{"formula": "Ag2RaSiS4", "sg": "I-42m", "xc": "HSE06", "atomic volume [Å3/atom]": 24}
{"formula": "HfThO4", "sg": "P2/c", "xc": "r2SCAN", "atomic volume [Å3/atom]": 14}
{"formula": "Cu2BiO3", "sg": "P21/m", "xc": "r²SCAN+U+rVV10", "atomic volume [Å3/atom]": 14}
{"formula": "LaNi2GeSb", "sg": "P4/nmm", "xc": "r2SCAN", "atomic volume [Å3/atom]": 19}
{"formula": "Ag3BS3", "sg": "R3c", "xc": "r2SCAN", "atomic volume [Å3/atom]": 20}
{"formula": "TiLaSbO6", "sg": "P2/c", "xc": "r2SCAN", "atomic volume [Å3/atom]": 14}
{"formula": "GaScBa", "sg": "P-62m", "xc": "PBEsol", "atomic volume [Å3/atom]": 28}
{"formula": "Hf2Si3", "sg": "P-4m2", "xc": "r2SCAN", "atomic volume [Å3/atom]": 18}
{"formula": "AlNiLiI6", "sg": "R3", "xc": "r2SCAN", "atomic volume [Å3/atom]": 33}
{"formula": "Sn8TlLi6Br24", "sg": "C2", "xc": "HSEsol", "atomic volume [Å3/atom]": 32}
{"formula": "GaInO3 II", "expt.": "volume = 11.42 Å³/atom (diffraction)", "xc": "r2SCAN", "atomic volume [Å3/atom]": 12}
{"formula": "Ru12Tl12O41", "sg": "I-4m2", "xc": "r2SCAN", "atomic volume [Å3/atom]": 12}